Computed values

| Formula | Symmetry | Theory | Result | measured |
|---|---|---|---|---|
| tetragonal Sr2Sb | I4/mmm | PBEsol | volume per atom 36 Å^3/atom | volume 36.29 Å³/atom (diffraction) |
| monoclinic ordered ZnBr3.5Cl0.5 | C2/c | r2SCAN+rVV10 | magnetization M 0.0 μB/atom | - |
| rhombohedral SnSr3S4 | R3m | r2SCAN+rVV10 | enthalpy of formation -2.0 eV atom⁻¹ | - |
| rhombohedral Na4H4O | R3m | rev-vdW-DF2 | D_calc 1.61 g/cc; decomposition energy ΔE_d (compound minus competing phases) 21 meV/atom | - |
| LuZrO3I | C2/m | r2SCAN | static k value 14 | - |
| MgAlCrO4 | Imma | r2SCAN+U | enthalpy of formation -3.0 eV atom⁻¹ | - |
| hexagonal Bi2OsZr6 | P-62m | r2SCAN | computed electronic band gap 0.0 eV | - |
| rhombohedral Cd5Hg6Sr3Te2 | R-3m | r2SCAN+rVV10 | D_calc 8.70 g/cc; decomposition energy ΔE_d (compound minus competing phases) 33 meV/atom; E_coh 1.98 eV atom⁻¹; Fermi-level density of states 0.28 per eV per atom | - |
| monoclinic Sn3S2Br2 | C2/m | HSE06 | computed E_g^dir 1.72 eV | - |
| cubic MnZrAs | F-43m | r2SCAN | D_calc 6.71 g/cc; decomposition energy ΔE_d (compound minus competing phases) 554 meV/atom; E_coh 4.26 eV atom⁻¹; Fermi-level density of states 0.86 per eV per atom | - |
| orthorhombic antimony telluroiodide | Pnma | HSE06 | computed E_g^dir 1.63 eV | - |
| YPO4 | Cmcm | r2SCAN | enthalpy of formation -3.2 eV atom⁻¹ | - |
| orthorhombic GaLi3GeO5 | Pna21 | r2SCAN, static, by perturbation theory | largest static nonlinear optical coefficient d for parallel polarisations 0.61 pm/V; powder-averaged static SHG coefficient 0.31 pm/V | - |
| Mg3TeO6 | R3 | r2SCAN, averaged at 300 K | direction-averaged hole mass 6.968 mₑ | - |
| trigonal Y2SbI2 | P-3m1 | r2SCAN+rVV10, from the optical spectrum | Drude plasma frequency 3.04 eV | - |
| BaLaAgCl6 | P-6 | r2SCAN | D_calc 4.21 g/cc; decomposition energy ΔE_d (compound minus competing phases) 13 meV/atom; E_coh 4.20 eV atom⁻¹ | - |